Calculated properties

formula  space group  case  theory  calculated energy band gap [eV]  experiment
ZrCe3O8  No. 12  -  DFT-PBEsol  2.0  -
sodium metaantimonate  No. 127  at 8 GPa  DFT-PBE  1.4  NaSbO3 (ilmenite, R-3) at ambient pressure: band gap = 3.6 eV
ordered Zr0.5Ti0.5O2  No. 47  -  DFT-r2SCAN  2.3  Zr0.5Ti0.5O2 (alloy, Pbcn): band gap = 3.65 eV (diffuse reflectance at room temperature)
GaInPAs  No. 160  -0.5% biaxial strain in the (0001) plane  DFT-HSE06  0.7  -
Ta2VTi2C5  No. 166  +3% biaxial strain in the (0001) plane, other dimensions held  DFT-PBEsol  0.0  -
ScInO3  P63/mmc  -  GW (G0W0@PBE)  3.4  -
AuAsSSe  No. 160  at 3 GPa  PBEsol+D3  0.4  -
yttrium orthotantalate  No. 115  -  DFT-PBEsol  2.3  YTaO4 (phase not stated): optical gap = 5.0 eV (luminescence excitation spectrum)
hexagonal indium(III) nitride  -  -  DFT-HSE06  0.6  band gap = 0.7 eV (300 K, direct)
MoTi2ZrN4  No. 160  -  DFT-PBE  0.0  -
Rb2S  Fm-3m  on the lattice of K2S  rSCAN  2.6  -
ordered InP0.5Sb0.5  No. 156  at 4 GPa  DFT-PBE  0.0  -
cobalt metal  No. 225  +1% biaxial strain in the (110) plane  DFT-PBE  0.0  unstrained Co (A1, Fm-3m): band gap = 0 eV (metallic, no gap)
LaB2C2  P4/mbm  -  DFT-PBEsol  0.0  -
ZnHgCdTe3  No. 8  -  DFT-r2SCAN  0.7  -
LiNa5S6  No. 38  +2.4% biaxial strain in the (010) plane, other dimensions held  DFT-r2SCAN  1.0  -